Calculated properties

compound & space group & case & theory & remark & result & experimental value \\
\hline
HfSiC$_{2}$ & R3m & (0001) in-plane biaxial strain of +1.2% & SCAN & - & E$_{strained}$ − E$_{unstrained}$ 3.929 meV atom⁻¹; average of the two in-plane principal stresses (tension taken as positive) 4.006 GPa & - \\
Sc$_{2}$InN$_{3}$ & I4/mmm & (001) in-plane biaxial strain of -0.75% & PET-OMat-S (machine-learned potential) & - & Tr(κ$_{L}$)/3 at room temperature 14.35 W m⁻¹ K⁻¹; lattice thermal conductivity perpendicular to the c axis at room temperature 16.76 W m⁻¹ K⁻¹; direction-averaged lattice contribution to the thermal conductivity at room temperature with every element isotopically pure 14.36 W m⁻¹ K⁻¹ & - \\
hcp zinc & - & under uniaxial strain of +2.4% in the [11$\bar{2}$0] direction & MACE-MPA-0 (machine-learned potential) & - & mean atomic volume 15 Å^3/atom & unstrained Zn (P63/mmc): volume 15.21 Å³/atom (diffraction) \\
ordered ZnS$_{0.5}$Te$_{0.5}$ & P$\bar{4}$m2 & (001) in-plane biaxial strain of +1.5% & PBEsol & - & lattice parameter a 4.112 Å; c 5.585 Å; theoretical density 5.107 g/cm^3; mean nearest-neighbour distance 2.438 Å; d$_{min}$(Zn–first shell) 2.387 Å; first-shell Zn bond distance (max.) 2.593 Å & - \\
ordered AlP$_{0.5}$Sb$_{0.5}$ & P3m1 & - & PBEsol & doubtful: the gap is so narrow that the bands may be inverted & electron effective mass m* 0.16 mₑ & - \\
ZnGeN2 & R-3m & - & PBE+U & - & mean atomic volume 10 Å^3/atom & ZnGeN2 (Pna21): volume 11.40 Å³/atom (diffraction) \\
WTaN2 & P3m1 & - & r²SCAN & - & theoretical density 13.16 g/cm^3; mean nearest-neighbour distance 1.963 Å; lattice parameter a 3.048 Å; c 6.158 Å; average nearest-neighbor distance at the 4-coordinate Ta site 2.046 Å & - \\
wurtzite InN & P63mc & - & LDA & doubtful: it includes the strain energy of another functional's geometry & E$_{f}$ -0.2 eV atom⁻¹ & formation enthalpy -4.8 kcal/mol, or -0.104 eV/atom (298 K) \\
rock-salt tantalum carbide & - & - & PBEsol & - & E$_{f}$ -0.7 eV atom⁻¹ & formation enthalpy -144.1 kJ/mol (298 K) \\
Na2O & Fm-3m & - & HSE06@PBE & - & calculated E$_{g}$ 3.5 eV & - \\
metacinnabar (mercury sulfide) & - & - & PBEsol & - & incompressibility 60 GPa & HgS (cinnabar, P3121): bulk modulus 19.4 GPa (powder, compressibility data) \\
α-zirconium & - & under uniaxial strain of +2.4% in the [11$\bar{2}$0] direction & PBEsol & doubtful & mean Fermi speed 2.903 10⁵ m/s & - \\
cubic boron arsenide & - & (001) in-plane biaxial strain of +1% & HSE06+D3(BJ) & - & calculated E$_{g}$ 1.6 eV & unstrained BAs (cubic (zinc blende), F-43m): band gap 1.82 eV (single crystal, 300 K, UV-visible absorption) \\
cubic aluminum nitride & F$\bar{4}$3m & - & PBEsol & - & Hill shear modulus 120.2 GPa; Young's modulus E in the Hill approximation 300.6 GPa; C11 287.2 GPa; C12 157.7 GPa; C44 181.7 GPa & AlN (P63mc): shear modulus 137 GPa (ceramic, 298 K, hot-pressed), Young's modulus 350 GPa (typical value) \\
BaGaGeH & P3m1 & - & PBEsol & without LO-TO splitting & maximum zone-center phonon frequency (no LO-TO splitting) 1153 cm⁻¹ & - \\
ordered ZnS$_{0.5}$Se$_{0.5}$ & P$\bar{4}$m2 & (001) in-plane biaxial strain of +4.5% & LDA & - & E$_{strained}$ − E$_{unstrained}$ 21.69 meV atom⁻¹; average of the two in-plane principal stresses (tension taken as positive) 3.685 GPa & - \\
NbO (niobium monoxide) & Pm$\bar{3}$m & - & rev-vdW-DF2 & - & mean atomic volume 13 Å^3/atom & volume 12.44 Å³/atom (diffraction) \\
beta-cristobalite SiO2 & I-42d & +2.25% biaxial strain in the (001) plane & GW (G0W0 from PBE) & - & calculated smallest valence-to-conduction band gap at the same k-point 8.891 eV & unstrained SiO2 (P42/mnm): optical gap 8.75 eV (single crystal, 290 K, optical absorption threshold) \\
NiSi$_{3}$P$_{4}$ & I$\bar{4}$2m & (001) in-plane biaxial strain of -1.5% & LDA & - & E$_{strained}$ − E$_{unstrained}$ 4.532 meV atom⁻¹; average of the two in-plane principal stresses (tension taken as positive) -2.926 GPa & - \\
VZrTi2N4 & P4/mmm & - & r²SCAN & - & mean atomic volume 10 Å^3/atom & - \\
WRu$_{2}$Ag & Fm$\bar{3}$m & - & PET-MAD-S 1.6 (machine-learned potential) & - & incompressibility 299 GPa & - \\
HfMoC & R3m & - & PET-OMAD-S (machine-learned potential) & - & C11 320.5 GPa; C12 129.9 GPa; C13 116.1 GPa; C33 314.9 GPa; C44 -1.39 GPa & - \\
LaSe & Fm-3m & on the lattice of LaTe & PBE+D3(BJ) & - & electronic density of states near the Fermi level (within about 0.2 eV) 0.790 states/eV per atom; mean Fermi speed 5.386 10⁵ m/s & - \\
hexagonal close-packed yttrium & - & - & r²SCAN & - & incompressibility 41 GPa & bulk modulus 41.2 GPa (CRC Handbook value) \\